Computed values

MgZnGe2O6 in Cm by GGA-PBE => E_f -1.74 eV/atom
Hf3S5Se in R3 by r2SCAN meta-GGA (remark: doubtful: it includes the strain energy of another functional's geometry) => E_f -1.78 eV/atom
SnPtS4 (tin platinum sulfide) in C2/m by PET-MAD-S 1.6+D3(BJ) (machine-learned potential) => E_f -0.57 eV/atom
W3VS8 (tungsten vanadium sulfide) in Pmm2 by GGA-PBE (remark: doubtful: it includes the strain energy of another functional's geometry) => E_f -0.88 eV/atom
ordered W0.5Mo0.5Te2 in Pm, isolated sheet, 1 layer by PBE+D3(BJ) => E_f -0.05 eV/atom
W2MoGe3Si3 in Cm by GGA-PBEsol (remark: doubtful: it includes the strain energy of another functional's geometry) => E_f -0.25 eV/atom
SnGe3Se4 in P21/m by r²SCAN+rVV10 (remark: doubtful: it includes the strain energy of another functional's geometry) => E_f -0.23 eV/atom
Hf4ZrC2N3 in Imm2 by PET-OMat-S (machine-learned potential) => E_f -1.54 eV/atom
cotunnite-type ZrO2 by r²SCAN+D3(BJ)-ATM => E_f -3.70 eV/atom [measured: ZrO2 (monoclinic, P21/c): formation enthalpy -261.5 kcal/mol (298 K)]
InGaS2 in P-3m1, sheet, 1 layer by PET-OMat-S+D3(BJ) (machine-learned potential) => E_f -0.57 eV/atom
ScNbSi2 in Pmn21 by AM05 (remark: doubtful: it includes the strain energy of another functional's geometry) => E_f -0.82 eV/atom
Ag2TlInI4 (silver thallium indium iodide) in I422 by PET-OMAD-S (machine-learned potential) => E_f -0.46 eV/atom
ε-FeSi in P213 by MS2 (remark: doubtful: it includes the strain energy of another functional's geometry) => E_f -0.34 eV/atom [measured: formation enthalpy -19.2 kcal/mol (FeSi type)]
ordered GaSe0.25S0.75 in Cm, isolated sheet, 1 layer by r²SCAN+rVV10 (remark: doubtful: it includes the strain energy of another functional's geometry) => E_f -0.73 eV/atom
ordered Hf0.5Zr0.5Cl4 in P2 by rev-vdW-DF2 (remark: doubtful: it includes the strain energy of another functional's geometry) => E_f -1.99 eV/atom
intermetallic LuScOs4 in P6_3mc by PET-OMat-S (machine-learned potential) => E_f -0.39 eV/atom
BiAs2SbSe3Te3, sheet by revPBE (remark: doubtful: it includes the strain energy of another functional's geometry) => E_f -0.09 eV/atom
ilmenite-type LiNbO3 by GGA-PBEsol => E_f -2.63 eV/atom [measured: LiNbO3 (rhombohedral, R3c): formation enthalpy -1342 kJ/mol (powder, 298 K, oxide melt solution calorimetry with thermochemical cycle)]
TiSnSe4 (titanium tin selenide) in P2/m, isolated sheet, 1 layer by optB88-vdW (remark: doubtful: it includes the strain energy of another functional's geometry) => E_f -0.61 eV/atom
ordered ZnS0.75Se0.25 in Amm2 by r2SCAN meta-GGA => E_f -0.95 eV/atom
vacancy-ordered double perovskite Cs2SnCl6 by GGA-PBE => E_f -1.56 eV/atom
ZnSiO3 in Ibam by DFT-LDA (remark: doubtful: it includes the strain energy of another functional's geometry) => E_f -2.55 eV/atom [measured: ZnSiO3 (phase not stated): formation enthalpy -294.6 kcal/mol (298 K)]
3R-NbS2, isolated sheet, 1 layer by MACE-MPA-0 (machine-learned potential) (remark: doubtful: it includes the strain energy of another functional's geometry) => E_f -1.02 eV/atom
Na2MgCl4 (sodium magnesium chloride) in Pbam by GGA-PBEsol => E_f -1.87 eV/atom